Computed values

Q: What does r2SCAN meta-GGA give for NaCaAlF6 (P-6c2)?
A: The theoretical bandgap is 7.80 eV.

Q: What does r2SCAN meta-GGA give for LiBeN (Pnma)?
A: The mean atomic volume is 8.7 Å^3/atom.
In experiments on LiBeN (P21/c), the volume is 8.58 Å³/atom (diffraction).

Q: What does r2SCAN meta-GGA give for tetragonal MnCuAs (P4/nmm)?
A: The mean atomic volume is 15.1 Å^3/atom.

Task: estimate the r2SCAN+rVV10 result for Mn3Cr2S8 (Imm2).
Answer: mean atomic volume 18.6 Å^3/atom

Task: estimate the r2SCAN+rVV10 result for zinc-blende copper(I) bromide.
Answer: density 5.38 g/cc and cohesive energy per atom 3.11 eV per atom
Experimentally, it has a density of 5.05 g/cm³ and a cohesive energy of 133 kcal/mol.

Task: estimate the r2SCAN meta-GGA result for quadruple perovskite YCu3Fe4O12 (Im-3).
Answer: density 5.98 g/cc, energy relative to the most stable decomposition products 8 meV per atom, cohesive energy per atom 5.01 eV per atom and D(EF) 0.18 per eV per atom

Q: What does GGA-PBE give for Rh2Si (Fm-3m)?
A: The density is 8.78 g/cc, the energy relative to the most stable decomposition products is 37 meV per atom, the cohesive energy per atom is 6.02 eV per atom and the D(EF) is 0.70 per eV per atom.
Experiment gives Rh2Si (PbCl2 type, Pnma) a density of 9.899 g/cm³ (X-ray density).

Q: What does r2SCAN+rVV10 give for Cs2TlGdTe4 (I-42m)?
A: The mean atomic volume is 40.1 Å^3/atom.

Q: What does r2SCAN+U give for ZnFeRuO4 (Imma)?
A: The mean atomic volume is 10.9 Å^3/atom.

Q: What does r2SCAN meta-GGA give for NpTc2 (R-3m)?
A: The density is 13.24 g/cc, the energy relative to the most stable decomposition products is 33 meV per atom, the cohesive energy per atom is 5.65 eV per atom and the D(EF) is 1.46 per eV per atom.

Q: What does r2SCAN meta-GGA give for NdBi2AuO4 (P4/mmm) (remark: 4f levels left out)?
A: The theoretical bandgap is 1.32 eV.

Task: estimate the r2SCAN meta-GGA result for Ti2Fe3Al (P6_3/mmc).
Answer: maximum atomic magnetic moment μ_max 2.18 μ_B, magnetization 0.51 T and magnitude of the spin polarization at the Fermi level 24 %

Task: estimate the r2SCAN+U result for KNaCoO3 (C2/c).
Answer: density 3.52 g/cc and energy relative to the most stable decomposition products 31 meV per atom

Task: estimate the HSE06 hybrid DFT result for yttrium oxychloride (YOCl) (R-3m).
Answer: theoretical bandgap 5.77 eV

Q: What does r2SCAN+rVV10 give for MgHfN2 (R-3m)?
A: The density is 8.60 g/cc and the cohesive energy per atom is 6.25 eV per atom.

Task: estimate the GGA-PBE result for ordered Zr0.5Ti2.5Te (P-4m2).
Answer: net spin moment 0.00 μ_B/atom

Task: estimate the r2SCAN meta-GGA result for Mg4AlSbTe4 (R3m).
Answer: theoretical bandgap 1.85 eV

Q: What does r2SCAN meta-GGA give for beta-MgMoO4 (C2/m)?
A: The E_form is -2.49 eV per atom.
In experiments on it, the formation enthalpy is -1400.1 kJ/mol (298 K).

Task: estimate the r2SCAN+U result for CsFeO2 (C2/c).
Answer: net spin moment 0.00 μ_B/atom

Q: What does r2SCAN+rVV10 give for GdFeO3-type BiRhO3?
A: The theoretical Eg (direct) is 0.90 eV.

Task: estimate the r2SCAN meta-GGA result for Li4Mo3O11 (C2) (no spin).
Answer: theoretical bandgap 4.38 eV

Q: What does r2SCAN meta-GGA give for LiMn2SbTe (P4mm)?
A: The theoretical bandgap is 0.56 eV.

Q: What does HSEsol give for CsPt2S3 (R-3m)?
A: The E_form is -0.87 eV per atom.

Q: What does r2SCAN+U give for iron(II,III) oxide (Fe3O4) (C2/m)?
A: The E_form is -1.63 eV per atom.
When Fe3O4 (magnetite, Fd-3m) is measured, the formation enthalpy is -1.6559 eV/atom (298.15 K).

Q: What does GGA-PBE give for Ta4Co3B2 (Cmmm)?
A: The mean atomic volume is 12.6 Å^3/atom.

Task: estimate the r2SCAN meta-GGA result for Co2Ni4B3 (I4/mcm).
Answer: maximum atomic magnetic moment μ_max 1.47 μ_B, magnetization 0.00 T, magnitude of the spin polarization at the Fermi level 0.0 % and energy of the lowest non-ferromagnetic order relative to the ferromagnetic state -25 meV per magnetic atom

Task: estimate the r2SCAN meta-GGA result for NaCo2In9 (P6/mmm) (remark: the magnetic order is undecided).
Answer: maximum atomic magnetic moment μ_max 0.65 μ_B, magnetization 0.00 T, magnitude of the spin polarization at the Fermi level 0.0 % and energy of the lowest non-ferromagnetic order relative to the ferromagnetic state -4 meV per magnetic atom

Task: estimate the r2SCAN+D4 result for SbSe2I7 (P2_1/m).
Answer: density 4.91 g/cc and energy relative to the most stable decomposition products 82 meV per atom

Q: What does r2SCAN meta-GGA give for ThFeCo3B (P6/mmm)?
A: The mean atomic volume is 12.8 Å^3/atom.

Task: estimate the HSE06 hybrid DFT result for a-type potassium copper fluoride (I4/mcm).
Answer: mean atomic volume 13.8 Å^3/atom
As measured, KCuF3 (I4/mcm) has a volume of 13.49 Å³/atom (diffraction).

Q: What does r2SCAN+U give for tavorite lithium vanadium fluorophosphate?
A: The average deinsertion voltage Vav (100% of Li removed) is 3.82 V.

Task: estimate the r2SCAN+rVV10 result for Sr2NF (R-3m).
Answer: mean atomic volume 18.5 Å^3/atom